Lattice constant c: calculated and measured

SmCuSn (P63mc): calculated: DFT-PBEsol 7.475 Å | expt.: 7.461 Å (single crystal, single-crystal X-ray diffraction)
NiAs-type PtBi (P63/mmc): calculated: DFT-PBE 5.571 Å; DFT (LDA) 5.465 Å; DFT-r2SCAN 5.536 Å; DFT-PBEsol 5.483 Å | expt.: 5.49 Å (NiAs type, powder, 298 K, X-ray diffraction); 5.493 Å (295 K, powder X-ray diffraction)
Fe2P-type Pt2Ge (P-62m): calculated: DFT-HSE06 3.549 Å; revPBE+D3 3.433 Å; DFT (LDA) 3.442 Å; DFT-PBE 3.544 Å; rVV10 3.578 Å; OFR2 3.51 Å; DFT-PBEsol 3.44 Å; BLYP 3.673 Å | expt.: 3.53 Å (Fe2P type); 3.52 Å (C22); 3.527 Å (Fe2P type); 3.55 Å (C22 type)
CsMo3S3 (P63/m): calculated: DFT-r2SCAN 4.428 Å; DFT-PBEsol 4.406 Å | expt.: 4.46 Å
ErZn5 (P6/mmm): calculated: DFT-PBEsol 4.154 Å; DFT-PBE 4.235 Å | expt.: 4.185 Å (diffraction)
ZrPo (P63/mmc): calculated: DFT-r2SCAN 8.216 Å | expt.: 6.907 Å
Mg2Ni3Si Laves phase: calculated: DFT-r2SCAN 10.97 Å | expt.: 11.089 Å
tetragonal SrC2: calculated: r²SCAN+D4 6.792 Å; HSE06+D3 6.735 Å; PBE0 6.788 Å; optB88-vdW 6.788 Å; rVV10 6.804 Å; DFT-PBE 6.806 Å; DFT-PBEsol 6.753 Å; DFT-HSE06 6.794 Å | expt.: 6.69 Å (C11); 6.755 Å (tetragonal, CaC2 type); 6.72 Å (CaC2 type)